Simulation summary

formula  symmetry  case  theory  volume [Å³/atom]  lab value
cubic LaTiO<sub>3</sub>  Pm-3m, #221  -  PBEsol  11.9  volume 12.05 Å³/atom (diffraction)
CaSnO<sub>3</sub>  R-3, #148  -1.5% equibiaxial strain in (0001)  rigid-ion Morse (force field)  13.2  unstrained CaSnO3 (R-3): volume 13.29 Å³/atom (diffraction)
MgZr<sub>6</sub>Al  Cmmm, #65  Cmmm ordering  r²SCAN  21.6  -
TaW<sub>4</sub>MoAs<sub>6</sub>  P3m1, #156  -0.8% strain applied along the [0001] axis  SevenNet-0 (machine-learned potential)  18.1  -
BiSe2  C2/m  -3.6% uniaxial strain along [010]  GFN1-xTB (tight binding)  23.3  -
C<sub>6</sub>H<sub>8</sub>In<sub>2</sub>O<sub>4</sub>  P-1, #2  -  r2SCAN+D3(BJ)  10.6  -
Hf<sub>3</sub>ZrCN<sub>2</sub>  R3m, #160  -  PET-OMAD-S (machine-learned potential)  13.4  -
C<sub>12</sub>H<sub>6</sub>Se<sub>6</sub>  C2/c, #15  external pressure of 2 GPa  BEEF-vdW  14.3  C12H6Se6 (C2/c) at ambient pressure: volume 16.01 Å³/atom (295 K, diffraction)